Calculations on a neutral missing tellurium atom (site 5 of 5) in triclinic ordered W0.25Mo0.75Se0.75Te1.25 (P1, triclinic) (24-atom cell, from the pure elements) with DFT-r2SCAN (remark: doubtful: it includes the strain energy of another functional's geometry) yield a formation energy of 2.56 eV.
Calculations on cubic RhNi3 (111) (Pm-3m, cubic) (8.2 Å film) with HSEsol (remark: doubtful: the run may have ended in a false, metastable or unconverged electronic or spin state) yield a density of states within about 0.2 eV of the Fermi level of 0.281 states/eV per atom, a spin polarisation near the Fermi level of -34.12 % and a largest spin moment on one atom of 1.180 μB.
Calculations on Sb substituting for P (next to 3 Al and 1 In) in InAl3P3As (Amm2) (1 in 12) with DFT-r2SCAN yield a lattice constant a of 4.005 Å, a lattice constant b of 8.040 Å, a lattice constant c of 11.34 Å, a mean distance from the doped site to its 4 nearest neighbours of 2.632 Å and a change in volume per atom of 2.212 %.
With DFT-HSE06, we obtain for the (101) surface of Ti2NbRu3 (P4/mmm) (8.7 Å film) a work function of 3.77 eV.
Calculations on a neutral missing gold atom in tetragonal HfAuAg (I4mm, tetragonal) (27-atom cell) with DFT-r2SCAN yield a density of states within about 0.4 eV of the Fermi level of 0.468 states/eV per atom.
Calculations on monoclinic Sr2UCu2S5 (010) (C2/m, monoclinic) (7.8 Å film) with DFT-r2SCAN yield a largest spin moment on one atom of 2.415 μB.
With DFT-HSE06, we obtain for Ag3Zn6Ga2BO12 (I222) a theoretical band gap of 1.68 eV.
With TM, we obtain for an indium-on-aluminum substitution (site 1 of 3) in orthorhombic MnAl6 (1 in 24) a density of states within about 0.4 eV of the Fermi level of 0.349 states/eV per atom.
With r2SCAN+rVV10, we obtain for a 2D sheet of ordered In0.5Ga0.5S0.5Te0.5 (remark: doubtful) an electron affinity of 4.80 eV.
With DFT-r2SCAN, we obtain for monoclinic ordered CdS0.4Se0.6 (100) (C2, monoclinic) (14.2 Å film) a theoretical band gap of 1.10 eV.
With r2SCAN+rVV10, we obtain for hexagonal Ni3Fe (0001) (P63/mmc, hexagonal) (8.0 Å film) a density of states within about 0.2 eV of the Fermi level of 0.655 states/eV per atom, a spin polarisation near the Fermi level of -56.76 % and a largest spin moment on one atom of 3.244 μB.
Calculations on Ge substituting for Sn (4-fold site) in SrMg2Sn2 (Cmme) (1 in 12) with DFT-r2SCAN yield a density of states within about 0.4 eV of the Fermi level of 0.205 states/eV per atom.
With DFT-r2SCAN, we obtain for a tantalum-on-titanium substitution in hexagonal TiNi3Ge2 (P63/mmc, hexagonal) (1 in 6) a lattice constant a of 4.005 Å, a lattice constant c of 10.89 Å, a mean distance from the doped site to its 14 nearest neighbours of 2.745 Å and a change in volume per atom of 0.319 %.
Calculations on triclinic FePt3Cu4 (P-1, triclinic) with HISS yield a density of states within about 0.4 eV of the Fermi level of 0.255 states/eV per atom, a spin polarisation near the Fermi level of -11.38 % and a largest spin moment on one atom of 3.425 μB.
With DFT-r2SCAN, we obtain for a chlorine-on-selenium substitution in trigonal Fr3TeSe (P3, trigonal) (1 in 6) (remark: doubtful) a net spin moment of the cell of 1 μB and a largest spin moment on one atom of 0.187 μB.
With HSE12s, we obtain for a 2D sheet of Ni3GaTe2 a density of states within about 0.4 eV of the Fermi level of 0.398 states/eV per atom.
With DFT-r2SCAN, we obtain for an arsenic-on-sulfur substitution (site 2 of 6) in trigonal Mo3SnS6Se2 (P3m1, trigonal) (1 in 18) a density of states within about 0.4 eV of the Fermi level of 0.130 states/eV per atom.
With DFT-r2SCAN, we obtain for an indium-on-thallium substitution in rhombohedral LuTlS2 (R-3m, rhombohedral) (1 in 7) a substitution energy of 0.43 eV.
Calculations on a neutral missing oxygen atom (next to 1 Ge, 1 Hf and 1 Si) in orthorhombic HfGeSi2O8 (Immm, orthorhombic) (36-atom cell, from the pure elements) with DFT-HSE06 (remark: doubtful) yield a formation energy of 4.45 eV.
Calculations on orthorhombic LaCo2Ga5 (010) (Immm, orthorhombic) (10.2 Å film) with DFT-r2SCAN yield a density of states within about 0.2 eV of the Fermi level of 0.497 states/eV per atom.
With AM05, we obtain for Hf substituting for Y in YSc2Pd4In (R-3m) (1 in 4) (remark: doubtful: it includes the strain energy of another functional's geometry) a substitution energy of 0.03 eV.
Calculations on monoclinic Hf2Ni3Cu4 (C2/m, monoclinic) with r2SCAN+rVV10 yield a density of states within about 0.2 eV of the Fermi level of 0.419 states/eV per atom.
Calculations on orthorhombic Ni3Al (100) (Pmmn, orthorhombic) (6.1 Å film) with WC yield a work function of 4.90 eV.
With DFT-HSE06, we obtain for rhombohedral MnNiSe3 (R-3, rhombohedral) (remark: not the ground state; doubtful) a largest spin moment on one atom of 3.735 μB.
Calculations on a neutral In-on-Zn antisite in Ca3Au4Zn2In2 (P-3m1) (33-atom cell, from the pure elements) with DFT-PBEsol yield a formation energy of -0.22 eV.
With DFT-HSE06, we obtain for Tc substituting for Ru in RuAl2 (Fddd) (1 in 8) a theoretical widest gap near the Fermi level of 0.542 eV and a theoretical gap between filled and empty levels of 0.000 eV. In experiments on undoped RuAl2 (Fddd), the band gap is 0.3 eV (polycrystal, 95% dense, Arrhenius fit of resistivity above 500 K).
With r2SCAN+rVV10, we obtain for a nitrogen-on-oxygen substitution (site 3 of 7) in triclinic K2Mo2O7 (P-1, triclinic) (1 in 28) (remark: doubtful) a theoretical widest gap near the Fermi level of 1.777 eV.
Calculations on a selenium-on-bromine substitution in orthorhombic NbBr2I2 (Immm, orthorhombic) (1 in 12) with r2SCAN+D3(BJ) yield a lattice constant a of 7.690 Å, a lattice constant b of 8.599 Å, a lattice constant c of 9.943 Å, a mean distance from the doped site to its nearest neighbour of 2.294 Å and a change in volume per atom of 0.066 %.
With DFT-PBEsol, we obtain for a neutral missing boron atom in tetragonal H4CuBO4Cl (P4/n, tetragonal) (44-atom cell) a theoretical widest gap near the Fermi level of 3.356 eV and a theoretical gap between filled and empty levels of 0.000 eV.
With rev-vdW-DF2, we obtain for a tin-on-tellurium substitution in chalcopyrite CuAlTe2 (1 in 16) a theoretical widest gap near the Fermi level of 0.592 eV and a theoretical gap between filled and empty levels of 0.000 eV. In experiments on undoped CuAlTe2 (I-42d), the band gap is 2.06 eV.
Calculations on the (010) surface of Zr2CoS4 (Cm) (8.9 Å film) with DFT-r2SCAN (remark: doubtful) yield an ionization potential of 4.61 eV.
With vdW-DF3-opt1, we obtain for tetragonal HfPd2Si2 (100) (I4/mmm, tetragonal) (5.8 Å film) (remark: doubtful: it includes the strain energy of another functional's geometry) a surface energy of 1.94 J/m2.